compound, space group, method, volume per atom [A^3/atom], expt.
In3Ga5Al2P6As4, No. 5, r²SCAN, 23, -
RuCu4Ni4, No. 139, HSE06, 12, -
Rb2GeBr2I2, No. 139, PBEsol, 38, -
TiV5Co5Ir, No. 8, PET-OMat-S (machine-learned potential), 13, -
Cs3RbGe2Cl6Br2, No. 38, PBEsol, 33, -
copper carbodiimide, No. 63, r2SCAN+D3(BJ), 11, volume = 10.86 Å³/atom (diffraction)
CuIn2, No. 225, r2SCAN+D3(BJ)-ATM+SOC, 20, -
Sr4Li4CuAg3O8, No. 6, SevenNet-0 (machine-learned potential), 15, -